Simulation summary

Task: estimate the SCAN+rVV10 result for potassium iododichloride (KICl₂) [P6₃/mmc, #194].
Answer: mean electron mass 0.87 electron masses

Q: What does DFT (PBEsol) give for Rb₂AgIrF₆ [Fm3̄m, #225] (remark: without LO-TO splitting)?
A: The top optical phonon is 533 cm⁻¹.

Task: estimate the DFT (PBEsol) result for Sc₃Ga [Pm3̄m, #221].
Answer: density of states within about 0.2 eV of the Fermi level 1.554 states/eV per atom, mean Fermi velocity 1.969 10⁵ m/s, shear modulus (Hill average) 40.82 GPa, Young's modulus (Hill average) 102.2 GPa, elastic constant C11 111.5 GPa and elastic constant C12 47.17 GPa

Q: What does MACE-MPA-0 (machine-learned potential) give for Cd₇S₃Te₄ [Imm2, #44]?
A: The volume is 31.9 Å³ per atom.

Task: estimate the HSE06 hybrid DFT result for RuPt₄ [I4/m, #87].
Answer: elastic constant C33 414.3 GPa, elastic constant C44 132.2 GPa, Poisson's ratio (Hill average) 0.331, longitudinal speed of sound in a polycrystal 4.726 km/s, transverse speed of sound in a polycrystal 2.376 km/s and elastic Debye temperature 323.7 K

Q: What does r2SCAN meta-GGA give for B₃N₂P [I4̄m2, #119]?
A: The mean electron mass is 0.43 electron masses.

Task: estimate the r2SCAN+D3(BJ)-ATM result for CdGa₄P₄S [R3m, #160] (remark: doubtful: it includes the strain energy of another functional's geometry).
Answer: energy of formation -0.57 eV per atom

Q: What does r2SCAN meta-GGA give for LaPd [Cmcm, #63]?
A: The lowest optical phonon at the zone centre (negative if imaginary) is 65.83 cm⁻¹.

Task: estimate the vdW-DF-cx result for CaRuO₄ [I4₁/a, #88].
Answer: net moment 0.00 μB per atom

Task: estimate the TASK result for LuScGe2O7 [C2].
Answer: calculated band gap 6.08 eV

Q: What does MS-B86bl give for YTaAs [I4/mmm, #139] ((001)-plane biaxial strain: +1.5%)?
A: The density of states within about 0.2 eV of the Fermi level is 0.613 states/eV per atom, the energy relative to the unstrained cell is 7.112 meV/atom and the mean in-plane stress, positive in tension is 3.687 GPa.

Q: What does HISS give for Sr3TaVO8 [R3m]?
A: The volume is 14.8 Å³ per atom.

Q: What does HSE06 hybrid DFT give for Zn₅CdSe₆ [P31m, #157]?
A: The calculated band gap is 2.25 eV.
Measurements on Zn5CdSe6 (alloy, F-43m) find a band gap of 2.43 eV (295 K, free-exciton photoluminescence).

Q: What does RPA@r2SCAN give for CV2 [P-3m1] (remark: doubtful: it includes the strain energy of another functional's geometry)?
A: The energy of formation is -0.49 eV per atom.
As measured, CV2 (β, hexagonal, P63/mmc) has a formation enthalpy of -147.4 kJ/mol (298 K).

Task: estimate the DFT (PBEsol) result for lanthanum lutetium oxide (LaLuO₃) [Pmn2₁, #31].
Answer: energy of formation -3.40 eV per atom

Task: estimate the r2SCAN meta-GGA result for dolomite-type SrMgC₂O₆.
Answer: lattice constant a 4.912 Å, lattice constant c 16.45 Å, density 3.361 g/cm³ and mean distance to the nearest neighbour 1.491 Å

Q: What does SOGGA give for LaYBiSe [Cm, #8]?
A: The density of states within about 0.4 eV of the Fermi level is 0.432 states/eV per atom.

Q: What does SOGGA give for AgHg₂InS₄ [I4̄2m, #121] (uniaxial strain ∥ [001]: +3%)?
A: The energy relative to the unstrained cell is 1.682 meV/atom and the uniaxial stress, positive in tension is 0.775 GPa.

Task: estimate the mTASK result for BaSrCrTaO₆ [F4̄3m, #216] (at p = 4 GPa) (remark: not the ground state).
Answer: calculated band gap 2.49 eV

Task: estimate the DFT (PBEsol) result for B2NP [I-42d].
Answer: hole mass (harmonic mean over directions) 0.791 m_e, shear modulus (Hill average) 224.9 GPa, Young's modulus (Hill average) 515.5 GPa, elastic constant C11 494.0 GPa and elastic constant C12 116.5 GPa

Q: What does r2SCAN meta-GGA give for Ga₂Al₃N₅ [Imm2, #44]?
A: The lattice constant a is 3.129 Å, the lattice constant b is 15.64 Å, the lattice constant c is 4.416 Å, the density is 4.463 g/cm³, the mean distance to the nearest neighbour is 1.899 Å and the shortest distance from N to its first shell of neighbours is 1.884 Å.

Task: estimate the r2SCAN meta-GGA result for MgZnO₂ [P3̄m1, #164].
Answer: volume 9.5 Å³ per atom

Q: What does SevenNet-l3i5 (machine-learned potential) give for PdAuIn₂ [P4/mmm, #123] (remark: doubtful: it relaxed to a cell whose proportions differ from the given one's by over 8%)?
A: The elastic constant C11 is 95.29 GPa, the elastic constant C12 is 96.69 GPa, the elastic constant C13 is 90.62 GPa, the elastic constant C33 is 103.4 GPa and the elastic constant C44 is -5.07 GPa.

Q: What does r2SCAN meta-GGA give for TiAu₅ [Cmmm, #65] (at p = 10 GPa)?
A: The lattice constant a is 4.116 Å, the lattice constant b is 12.20 Å, the lattice constant c is 3.906 Å, the density is 17.48 g/cm³, the mean distance to the nearest neighbour is 2.784 Å and the shortest distance from Ti to its first shell of neighbours is 2.781 Å.